First-principles data

Calculations on Rb6OPo2 in P-3m1 with PET-MAD-S 1.6 (machine-learned potential) yield a lowest optical phonon at the zone centre (negative if imaginary) of 29.28 cm⁻¹.
With HSE06, we obtain for Pb3HgSe4 in P4/mmm a lowest optical phonon at the zone centre (negative if imaginary) of -50.70 cm⁻¹.
Calculations on Ti3Co2Cu in P4/mmm ((001) biaxial strain, ε = +3%) with PBEsol yield a net moment of 0.00 μB per atom.
Calculations on MgO2 in Pa-3 with HSE06 yield a lattice constant a of 4.834 Å, a density of 3.312 g/cm³, a mean distance to the nearest neighbour of 1.667 Å, a shortest distance from Mg to its first shell of neighbours of 2.083 Å and a longest distance from Mg to its first shell of neighbours of 2.083 Å. Measurements on it find a density of 3.3 g/cm³. Measurements on MgO2 (Pa-3) find a = 4.839 Å (nanostructure, powder XRD matched to a JCPDF card).